Calculated properties

alpha-trigermanium tetranitride; HSEsol; computed largest energy gap near the Fermi level 3.772 eV; computed energy gap between occupied and unoccupied states 3.772 eV
MnZnTe2 [P-4m2], neutral Mn-on-Zn antisite, 32-atom cell; DFT (PBE); computed largest energy gap near the Fermi level 1.075 eV; computed energy gap between occupied and unoccupied states 1.075 eV; vs lab value: undoped MnZnTe2 (alloy, F-43m): optical gap 2.0 eV (UV-vis-NIR absorption edge)
ordered Sc0.5Al0.5N [P3m1]; DFT (PBE); computed largest energy gap near the Fermi level 3.130 eV; computed energy gap between occupied and unoccupied states 3.130 eV
BaCd2P2 [P-3m1], P-site S (S_P), 1 in 12; DFT (r2SCAN); computed largest energy gap near the Fermi level 0.963 eV; computed energy gap between occupied and unoccupied states 0.000 eV; vs lab value: undoped BaCd2P2 (P-3m1): band gap 1.46 eV (powder, photoluminescence)
GeSi5N8 [Pm], neutral Si-on-N antisite (site 8 of 8), 28-atom cell; DFT (PBEsol); computed largest energy gap near the Fermi level 1.397 eV; computed energy gap between occupied and unoccupied states 0.247 eV
Ga2AlN3 [R3], Ga-site Ge (Ge_Ga) (site 2 of 2), 1 in 16; DFT (r2SCAN); computed largest energy gap near the Fermi level 2.930 eV; computed energy gap between occupied and unoccupied states 0.000 eV; vs lab value: Ga2AlN3 (alloy, P63mc): band gap 4.09 eV (film, photoluminescence peak)
bismuth monotelluride [P-3m1], neutral Te-on-Bi antisite defect (Te_Bi) (site 3 of 3), 36-atom cell; PBE+D4; computed largest energy gap near the Fermi level 0.284 eV; computed energy gap between occupied and unoccupied states 0.000 eV
Bi2TiMoO8 [C2], neutral Ti-on-Bi antisite defect (Ti_Bi) (site 2 of 2), 24-atom cell; RPBE; computed largest energy gap near the Fermi level 1.711 eV; computed energy gap between occupied and unoccupied states 0.034 eV
LuScSi2O7 [C2], Sc-site Cd (Cd_Sc), 1 in 4; hybrid DFT (HSE06); computed largest energy gap near the Fermi level 5.665 eV; computed energy gap between occupied and unoccupied states 0.108 eV; net spin magnetic moment per cell 1 Bohr magnetons; maximum local spin moment 0.190 Bohr magnetons
MoSSe, sheet; HSE06@PBE; computed largest energy gap near the Fermi level 2.060 eV; computed energy gap between occupied and unoccupied states 2.060 eV
ScIn2AlO6 [R3], neutral Al-on-Sc antisite defect (Al_Sc), 40-atom cell; DFT (PBEsol); computed largest energy gap near the Fermi level 2.469 eV; computed energy gap between occupied and unoccupied states 2.469 eV
MgZn7O8 [P3m1]; DFT (PBE); computed largest energy gap near the Fermi level 0.962 eV; computed energy gap between occupied and unoccupied states 0.962 eV
ordered Ge2.5Si0.5N4 [I-4], Ge-site In (In_Ge) (site 2 of 2), 1 in 10; DFT (r2SCAN); computed largest energy gap near the Fermi level 1.751 eV; computed energy gap between occupied and unoccupied states 0.290 eV
KZnP [P63/mmc], under -1% of biaxial strain in the (0001) plane; vdW-DF-C09; computed largest energy gap near the Fermi level 1.107 eV; computed energy gap between occupied and unoccupied states 1.107 eV
Sr2SnS4 [Ama2], neutral Sn vacancy, 28-atom cell; mBJ; computed largest energy gap near the Fermi level 1.972 eV; computed energy gap between occupied and unoccupied states 1.972 eV
zinc-blende aluminum monophosphide, P-site As (As_P), 1 in 16; HSE06@PBE; computed largest energy gap near the Fermi level 2.242 eV; computed energy gap between occupied and unoccupied states 2.242 eV; vs lab value: undoped AlP (zincblende, F-43m): band gap 2.49 eV (0 K, indirect)